Computed values

Ni3AgCu4 (P2/m, No. 10) by r2SCAN => total magnetic moment per atom 0.1 μB/atom
B2 CoFe (Pm-3m) by BEEF-vdW => total magnetic moment per atom 2.3 μB/atom; vs measured: saturation moment per atom 2.42 μB (magnetization)